monoclinic KLiTa₂O₆ [C2] ((010) plane strained biaxially by +1%) was studied in SevenNet-0 (machine-learned potential), where its volume equals 14.4 Å³ per atom. Within PBE+U, monoclinic K₂Ti₄Mn₂O₁₃ [C2/m] is found to have a volume of 12.9 Å³ per atom. MgO was studied in LDA, where its volume equals 9.0 Å³ per atom. Experimentally, MgO (Fm-3m) has a volume of 9.44 Å³/atom (diffraction). Within CHGNet 0.3.0 (machine-learned potential), orthorhombic RuNiGe₂ [Pmn2₁] (pressurized to 10 GPa) is found to have a volume of 13.6 Å³ per atom. Within PBEsol, B2 WMo (pressurized to 6 GPa) is found to have a volume of 15.2 Å³ per atom. Within PBE+U, AgV3F10 [Fdd2] is found to have a volume of 14.8 Å³ per atom. Within GFN1-xTB (tight binding), 3C-SiC [F4̄3m] is found to have a volume of 11.3 Å³ per atom. Experiment gives SiC (F-43m) a volume of 10.35 Å³/atom (diffraction). Within PBEsol, orthorhombic HAlSe₂ [Pnma] is found to have a volume of 19.3 Å³ per atom. trigonal KAgBr₂ [P3̄m1] was studied in PBEsol, where its volume equals 28.1 Å³ per atom. Pd was studied in LDA, where its volume equals 14.2 Å³ per atom. Measurements on Pd (Fm-3m) find a volume of 14.71 Å³/atom (diffraction). Within PET-OMAD-S (machine-learned potential), tetragonal Si₅C₂Ge₃ [I4̄m2] ((001) plane strained biaxially by +2%) is found to have a volume of 16.5 Å³ per atom. tetragonal Sn₂SeTe [P4/mmm] (pressurized to 1.5 GPa) was studied in LDA, where its volume equals 27.4 Å³ per atom. Within GFN1-xTB (tight binding), Ru [Im-3m] is found to have a volume of 15.2 Å³ per atom. As measured, Ru (P63/mmc) has a volume of 13.55 Å³/atom (diffraction). rhombohedral TlLuO₂ [R3̄m] was studied in PBE, where its volume equals 16.7 Å³ per atom. tetragonal Sr₂TiSnO₆ [P4/mmm] (uniaxial strain ∥ [100]: -0.5%) was studied in MACE-MPA-0 (machine-learned potential), where its volume equals 13.0 Å³ per atom. Within SevenNet-l3i5+D3(BJ) (machine-learned potential), CaF2 [Fm-3m] is found to have a volume of 13.6 Å³ per atom. When it is measured, the volume is 13.59 Å³/atom (diffraction). rhombohedral CdMg₄S₄Te [R3m] was studied in PET-OMAD-S+D3(BJ) (machine-learned potential), where its volume equals 23.9 Å³ per atom. Within PET-MAD-S 1.6 (machine-learned potential), trigonal MgZn₂O₃ [P3̄m1] (pressurized to 9 GPa) is found to have a volume of 9.1 Å³ per atom. Within SevenNet-l3i5+D3(BJ) (machine-learned potential), SrCaSn2O6 [P4/mmm] is found to have a volume of 13.4 Å³ per atom. Within PBEsol, matlockite-type SrFCl [P4/nmm] (-1.5% uniaxial strain along [100]) is found to have a volume of 19.2 Å³ per atom. In experiments on unstrained SrFCl (P4/nmm), the volume is 19.74 Å³/atom (diffraction). orthorhombic Ba₂TiPbO₆ [Amm2] was studied in MACE-MPA-0 (machine-learned potential), where its volume equals 15.3 Å³ per atom. Within rev-vdW-DF2, trigonal NbWS₂Se₂ [P3m1] is found to have a volume of 19.9 Å³ per atom. Within SCAN, cubic RuRh [Pm3̄m] (remark: doubtful) is found to have a volume of 14.4 Å³ per atom. Within LDA, La3Ni2B2N3 [I4/mmm] (+1.2% biaxial strain in the (001) plane) is found to have a volume of 13.7 Å³ per atom. Experiment gives unstrained La3Ni2B2N3 (I4/mmm) a volume of 14.38 Å³/atom (diffraction).